First-principles data

HSE06@PBE gives GeSi2O6 (space group C222) (+3.6% biaxial strain in the (100) plane, other dimensions held) a theoretical smallest direct gap of 6.132 eV.

DFT-PBEsol gives Sr2N (space group R-3m) (+0.8% uniaxial strain along [0001]) an a of 3.789 Å, a c of 20.84 Å, a theoretical density of 3.639 g cm⁻³, an average nearest-neighbor distance of 2.577 Å, a shortest Sr–neighbor distance in the first coordination shell of 2.577 Å and a longest Sr bond length in the first coordination shell of 2.577 Å. When unstrained Sr2N (R-3m) is measured, a = 3.85 Å and the density is 3.547 g/cm³ (X-ray).

DFT-PBE predicts that Mo3Ru4NiB2 (space group P4/mbm) has a total magnetic moment per atom of 0.00 μB/atom.

DFT-PBE gives W2S3Se (space group P3m1) a theoretical band gap Eg of 0.82 eV.

PBE+SOC predicts that a free-standing 2D crystal of ordered Zr0.5Ti0.5Se2 has a work function of 5.32 eV.

HSE06@PBE predicts that YInGa2Al2P6 (space group Cm) (-0.8% biaxial strain in the (010) plane) has a theoretical smallest direct gap of 2.027 eV.

PET-OMat-S (machine-learned potential) gives SmS (space group Fm-3m) an atomic volume of 22.7 Å³ per atom. Measurements on it find a volume of 23.15 Å³/atom (diffraction).

DFT-r2SCAN predicts that La2ScAlO6 (space group P4/mmm) has a theoretical band gap Eg of 3.39 eV.

PET-MAD-S 1.6 (machine-learned potential) predicts that CoNi3Ge2Si2 (space group Pm) (+4.5% shear strain between [001] and [010]) has a total energy per atom referenced to zero strain of 7.478 meV atom⁻¹ and a stress in shear of 4.231 GPa.

DFT-PBEsol predicts that BAl3Sb4 (space group Pmm2) (at 3 GPa) has an electronic DOS in a window of about ±0.2 eV centered on the Fermi energy of 0.311 states/eV per atom.

MACE-MPA-0 (machine-learned potential) predicts that ordered Mg0.2Cd0.8O (space group R-3m) has a second-order elastic constant C44 of 46.41 GPa, a ν (Hill average) of 0.329, a longitudinal wave speed cL in a polycrystal of 5.160 km/s, a transverse sound velocity vt of the polycrystalline aggregate of 2.603 km/s and an elastic-constant Debye temperature TD of 371.4 K.

DFT-PBE gives NiPt3Si4 (space group Pm) (-2.4% biaxial strain in the (001) plane) an a of 5.371 Å, a lattice parameter b of 3.485 Å, a c of 6.098 Å, a theoretical density of 11.00 g cm⁻³, an average nearest-neighbor distance of 2.385 Å and a shortest Ni–neighbor distance in the first coordination shell of 2.356 Å.

MACE-MPA-0 (machine-learned potential) predicts that Mg3Cd2O5 (space group Immm) has an atomic volume of 11.3 Å³ per atom.

PBE+D3(BJ) predicts that ScNbS4 (space group P2/m) has an atomic volume of 19.8 Å³ per atom.

DFT-PBE predicts that ZnGeTi2O6 (space group R3) has an atomic volume of 11.4 Å³ per atom.

WC gives HfZrN2 (space group P4/mmm) an electronic DOS in a window of about ±0.2 eV centered on the Fermi energy of 0.307 states/eV per atom and a Fermi velocity averaged over the Fermi surface of 10.13 10⁵ m/s.